Calculated properties

DFT (r2SCAN) run on Li2NaSn2 [I4/mmm] finished: V/N = 21.4 Å³/atom
DFT (r2SCAN) run on C2LiN4Sc [P2/m] finished: ε_∞ = 4.46
r2SCAN+rVV10 run on Cl2FGeK [P21/m] finished: V/N = 26.9 Å³/atom
r2SCAN+rVV10, from the Fermi surface run on AgTe5Zr [Cmcm] finished: mean intraband plasma frequency = 3.41 eV
r2SCAN+rVV10 run on CdAl2SiAs4 [I-42m] finished: ρ = 4.43 g/cm3, energy above the convex hull of competing phases = 5 meV/atom, cohesive energy E_c = 3.63 eV atom⁻¹
r2SCAN+U+rVV10, averaged at 300 K run on Br2Mn [I-42d] finished: direction-averaged hole mass = 3.96 m_e
a learned potential, quasi-harmonic to first order, on a structure that the potential relaxed and DFT didn't run on CaAgSb [P63mc] finished: orientationally averaged coefficient of linear thermal expansion α at 300 K from a machine-learned interatomic potential = 19.8 10⁻⁶/K, average Grüneisen parameter at 300 K from a machine-learning potential = 2.01, thermal pressure coefficient at 300 K from a machine-learning potential = 3.30 MPa/K, axial thermal expansivity along a at T = 300 K using a machine-learned force field = 8.9 10⁻⁶/K, α_b (300 K, MLIP) = 8.9 10⁻⁶/K, thermal expansion coefficient along the c axis at 300 K from a machine-learned potential = 41.7 10⁻⁶/K
r2SCAN+rVV10 run on Cl8SnSr3 [I4/mmm] finished: formation enthalpy = -2.48 eV atom⁻¹
hybrid DFT (HSE06) run on AlGaPt2Ta2 [P-4m2] finished: theoretical bandgap = 1.29 eV
r2SCAN+rVV10 run on defect chalcopyrite Al2HgTe4 (remark: without LO-TO splitting) finished: maximum zone-center phonon frequency (no LO-TO splitting) = 332 cm-1
DFT (r2SCAN) run on B2C2Lu [P4/mbm] finished: ρ = 7.57 g/cm3, cohesive energy E_c = 6.87 eV atom⁻¹, N(E_F) = 0.15 per eV per atom
r2SCAN+rVV10 run on ReSeS [F-43m] finished: V/N = 18.7 Å³/atom
DFT (r2SCAN) run on B2O9W2 [Pc] finished: formation enthalpy = -2.35 eV atom⁻¹
DFT (r2SCAN) run on Nb3O7TiW2 [Pmmm] finished: net magnetization = 0.00 μB/atom
r2SCAN+rVV10 run on Nd2ThN3 [Immm] finished: formation enthalpy = -1.77 eV atom⁻¹
DFT (PBEsol) run on C48CdCs6 [P2/m] finished: net magnetization = 0.00 μB/atom
DFT (r2SCAN) run on CdTh2N2 [I4/mmm] finished: net magnetization = 0.00 μB/atom
DFT (r2SCAN) run on KPaF6 [R-3] finished: ρ = 5.01 g/cm3, energy above the convex hull of competing phases = 18 meV/atom, cohesive energy E_c = 5.41 eV atom⁻¹
r2SCAN+rVV10 run on O4SbV [P21/m] finished: formation enthalpy = -2.09 eV atom⁻¹
r2SCAN+rVV10 run on AlCrO3 [R-3] finished: vertical energy spacing from the valence band edge to the next band below = 0.09 eV, minimum energy separation to the next conduction band for states near the CBM = 0.02 eV, smallest energy separation to the next band among states near the valence band maximum = 0.00 eV
hybrid DFT (HSE06) run on tetragonal O4PbW finished: theoretical smallest direct band-gap energy E_g,dir = 4.55 eV [experiment: band gap 3.9 eV (scheelite)]
r2SCAN+rVV10 run on As7Cs2Na [R3m] finished: net magnetization = 0.00 μB/atom
DFT (r2SCAN) run on B4F2Y3 [Immm] finished: theoretical bandgap = 0.00 eV
r2SCAN+rVV10 run on monoclinic CuF2 finished: maximum local moment m_max = 0.74 μB, magnetization = 0.00 T, energy by which FM order is favored over the best competing order = -25 meV per magnetic atom [experiment: ordered moment 0.75 μB (for Cu, at 1.9 K, by neutron diffraction, on a powder)]